{"formula": "chalcopyrite ZnSnP2", "sg": "I-42d", "xc": "Boltzmann equation in r²SCAN", "share of the lattice thermal conductivity that is tunnelling between modes at 300 K by the Boltzmann equation in r2SCAN [%]": 0.45, "ratio of the best direction's lattice thermal conductivity to the worst's at 300 K by the Boltzmann equation in r2SCAN": 1.03, "lattice thermal conductivity in its worst direction at 300 K by the Boltzmann equation in r2SCAN [W/(m K)]": 37.87, "mean width of the phonons, as a share of their frequency, at 300 K by the Boltzmann equation in r2SCAN [%]": 0.36, "mean lattice thermal conductivity at 300 K by the Boltzmann equation in r2SCAN [W/(m K)]": 38.19, "mean lattice thermal conductivity in r2SCAN at 300 K in grains of 20 nm [W/(m K)]": 4.27, "expt.": "thermal conductivity = 4.2 W/(m K) (polycrystal, 300 K, flash thermal diffusivity)"}